Computed values

the (100) MgLaZn₂In surface (I4̄m2) (4.4 Å film) was studied in hybrid DFT (HSE06), where its computed energy gap equals 0.00 eV.
Within hybrid DFT (HSE06), Ni6Cu5Al (Immm) is found to have a computed energy gap of 0.00 eV.
Within hybrid DFT (HSE06), FeCo₃Rh₄As₈ (Cm) is found to have a computed energy gap of 0.00 eV.
the (112̄0) LiLuTe₂ surface (P3̄m1) (8.4 Å film) was studied in HSEsol, where its computed energy gap equals 2.46 eV.
Within HSE06+D3, an ultrathin sheet of Sn₃S₄Se₂ (R3) (2 layers) is found to have a computed energy gap of 1.91 eV.
GaIn₃N₃As (Pm) was studied in SCAN, where its computed energy gap equals 0.00 eV.
Within optPBE-vdW, RbSb2Se4 (P-1) is found to have a computed energy gap of 1.21 eV.
An ultrathin sheet of Bi₅SbS₃Te₆ (Cm) (1 layer) was studied in r2SCAN+D3(BJ)+SOC, where its computed energy gap equals 0.37 eV.
Within hybrid DFT (HSE06), Zn₂Hg₃SeTe₄ (C2) is found to have a computed energy gap of 0.64 eV.
Within HSE03, NaAcPo₂ (R3̄m) is found to have a computed energy gap of 1.86 eV.
ZrPd₅Ag₂ (I4/mmm) was studied in DFT (r2SCAN), where its computed energy gap equals 0.00 eV.
Within hybrid DFT (HSE06), a slab model of the (0001) surface of Rh (elemental rhodium) (about 13 Å thick, with Pd for the outermost Rh) is found to have a computed energy gap of 0.00 eV.
Within hybrid DFT (HSE06), Al₃Ga₅C₆ (Pm) is found to have a computed energy gap of 1.55 eV.
MgC₂ (magnesium dicarbide) (P4₂/mnm) was studied in DFT (r2SCAN), where its computed energy gap equals 2.91 eV.
Within DFT (r2SCAN), the (100) Y₂CuSe surface (Cmcm) (7.7 Å film) is found to have a computed energy gap of 0.00 eV.
Within DFT (r2SCAN), a slab model of the (110) surface of TiRuRhZn (about 8 Å thick, with Ir for the outermost Rh) is found to have a computed energy gap of 0.00 eV.
Within DFT (r2SCAN), UBN (Cmcm) is found to have a computed energy gap of 0.00 eV.
the (101) CuSn₄ surface (P4/nbm) (4.3 Å film) was studied in hybrid DFT (HSE06), where its computed energy gap equals 0.00 eV.
the (100) Ti₂VSi₂Ge surface (Cmmm) (10.6 Å film) was studied in r2SCAN+SOC, where its computed energy gap equals 0.00 eV.
the (110) Fe₃Al₂B₂ surface (Cmmm) (5.7 Å film) was studied in hybrid DFT (HSE06), where its computed energy gap equals 0.00 eV.
Li₃As (trilithium arsenide) (Immm) was studied in TM, where its computed energy gap equals 1.30 eV.
Within hybrid DFT (HSE06), the (110) YSc₈ surface (I4/mmm) (6.9 Å film) is found to have a computed energy gap of 0.00 eV.
Bi₂Se₂Te (Immm) was studied in TASK, where its computed energy gap equals 1.10 eV. In the lab, Bi2Se2Te (alloy, R-3m) shows a band gap of 0.25 eV (ARPES at 10-80 K).
Within DFT (PBEsol), the (100) CaRuGa₂ surface (Pnma) (7.3 Å film) is found to have a computed energy gap of 0.00 eV.
Within hybrid DFT (HSE06), the (101) surface of La2Cu2Ga (P4/mbm) (3.5 Å film) is found to have a computed energy gap of 0.00 eV.
Within hybrid DFT (HSE06), Rh₃NiGa₂ (P3̄m1) is found to have a computed energy gap of 0.00 eV.
The (010) surface of Sr2PbSnO6 (P21/c) (8.8 Å film) was studied in HISS, where its computed energy gap equals 2.78 eV.
Within PBEsol+D3(BJ), AgZn₂GaO₄ (Fmm2) is found to have a computed energy gap of 0.00 eV.
the (001) LaPtGe₂ surface (Cmcm) (6.6 Å film) was studied in HISS, where its computed energy gap equals 0.00 eV.
the (010) Mg₂CdZnSe₄ surface (Cm) (4.2 Å film) was studied in HISS, where its computed energy gap equals 4.01 eV.
An ultrathin sheet of TlNbOBr₄ (C2) (1 layer) was studied in hybrid DFT (HSE06), where its computed energy gap equals 1.98 eV.
Within r2SCAN+SOC, the (112̄0) PtCuAl surface (P3̄m1) (8.5 Å film) is found to have a computed energy gap of 0.00 eV.